1. TiPbN2 (#166): PBE heat of formation -0.4 eV atom⁻¹
2. TiGe3O8 (#47), in the unit cell of SnGe3O8: HSE06 calculated E_gap 2.5 eV
3. Mg3F2Br4 (I4/mmm), +1.2% biaxial strain in the (001) plane: GLLB-SC electron band mass 0.44 m_0
4. ferroelectric sodium nitrite, under uniaxial strain of -1.6% in the [001] direction: MACE-MPA-0+D3(BJ) (machine-learned potential) minimum optical phonon frequency ω_min at the Γ point (imaginary modes negative) 140.4 1/cm
5. Zr4O7Te (Pmm2), +1.2% uniaxial strain along [010]: PBEsol mean atomic volume 14 Å3/atom
6. GeSiO4 (C2), -2.4% biaxial strain in the (001) plane: HSE06@PBE calculated direct band gap 6.167 eV
7. Sn3ZrS4Se4 (#156), biaxially strained by +2.4% in the (0001) plane, cell otherwise fixed: optB86b-vdW electron band mass 0.53 m_0
8. Sn8AuPd (#21), -0.75% isotropic strain within the (001) plane: PBE unit cell dimension a 6.527 angstrom, lattice parameter b 11.61 angstrom, lattice parameter c 6.654 angstrom, ρ_calc 8.254 g/cc, mean nearest-neighbour distance 2.832 angstrom, smallest first-neighbour distance of gold 2.896 angstrom
9. SnSi2Ge3 (#119), +3% isotropic strain within the (001) plane: PBE ε_⊥ (normal to the (001) plane) -2.252 %
10. MoSSe (#186), +2.4% isotropic strain within the (0001) plane: LDA E_strained − E_unstrained 16.14 meV per atom, ⟨σ_∥⟩ (tension positive) 5.807 GPa
11. InHgEu2 (#225): PBEsol (remark: doubtful) DOS near E_F (about ±0.2 eV) 1.304 states/eV per atom, spin polarization near the Fermi level 44.56 %
12. Ni2Ru3 (#164): PBEsol calculated E_gap 0.0 eV
13. AlGa2As3 (#119): PBEsol arithmetic mean of the Voigt and Reuss shear moduli 41.69 GPa, E_VRH 104.4 GPa, Poisson's ratio from the Hill-averaged bulk and shear moduli 0.253, Vickers hardness (empirical model) 6.295 GPa, speed of sound (longitudinal, polycrystalline) 5.146 km/s
14. Ni3Pt2Co4Fe5 (#99), under uniaxial strain of +3% in the [001] direction: PBE mean atomic volume 12 Å3/atom
15. Ta3RuO8 (#148), in the unit cell of RuIr3O8: PBEsol (remark: doubtful: the average over energy may be far from the value at the Fermi level itself, and can even change the other way) DOS near E_F (about ±0.4 eV) 0.373 states/eV per atom
16. In2Ga2AlAs5 (R3m), +0.5% uniaxial strain along [11-20]: PET-OMat-S (machine-learned potential) mean atomic volume 26 Å3/atom
17. TiTaAg2 (P2/m): PET-OMat-S (machine-learned potential) (remark: without LO-TO splitting) highest Γ-point phonon frequency 188 1/cm
18. HfZr4C2N3 (Cm), -2.4% biaxial strain in the (001) plane, other dimensions held: PBE mean nearest-neighbour distance 2.257 angstrom, smallest first-neighbour distance of carbon 2.239 angstrom, d_max from C to its first coordination shell 2.314 angstrom
19. Zn3Mg3TeS2Se3 (#157): PBE static relative permittivity 9
20. Al3CoTaTi (#38), +1.5% isotropic strain within the (010) plane: PET-OMat-S (machine-learned potential) E_strained − E_unstrained 3.371 meV per atom, ⟨σ_∥⟩ (tension positive) 2.324 GPa
21. Al2Se3 (aluminium selenide) (#9): r²SCAN (remark: doubtful: it includes the strain energy of another functional's geometry) heat of formation -1.0 eV atom⁻¹ [expt.: formation enthalpy = -569 kJ/mol, or -1.18 eV/atom (298 K, thermochemical tables)]
22. austenite (elemental iron): PBE (remark: not the ground state) mean atomic volume 11 Å3/atom [expt.: volume = 11.58 Å³/atom (diffraction)]
23. Pb2SSe (Pmm2), -0.5% uniaxial strain along [010]: PBE calculated E_gap 0.5 eV [expt.: unstrained PbS0.5Se0.5 (alloy, Fm-3m): band gap = 0.33 eV (300 K)]
24. WO3 (Pm-3m): PBE (remark: doubtful) minimum optical phonon frequency ω_min at the Γ point (imaginary modes negative) -298.4 1/cm
25. Sn4SiGe3 (#156): LDA mean atomic volume 28 Å3/atom
26. C (Fd-3m), at 6 GPa: r²SCAN harmonic mean of the directional hole effective masses 0.320 m_0 [expt.: C (diamond, Fd-3m) at ambient pressure: hole mass = 0.75 m_e (Hall effective mass)]
27. GaInPAs (#8), -2.25% isotropic strain within the (001) plane: PBE d_max from As to its first coordination shell 2.628 angstrom, ε_⊥ (normal to the (001) plane) 1.761 %
28. NbTa (P4/mmm): MACE-MPA-0 (machine-learned potential) mean atomic volume 19 Å3/atom
29. AlF3 (Pm-3m), -0.75% biaxial strain in the (111) plane: PBEsol (remark: without LO-TO splitting) highest Γ-point phonon frequency 679 1/cm
30. Ni7PdGe4Si4 (#6): r²SCAN+SOC calculated E_gap 0.0 eV
31. GaAl2In3Se4Te2, 2D form: PBE+D4 electron band mass 0.21 m_0
32. SnMnSe3 (#146), magnetic moments reversed on every other (0001) plane: PBE ρ_calc 5.509 g/cc, mean nearest-neighbour distance 2.578 angstrom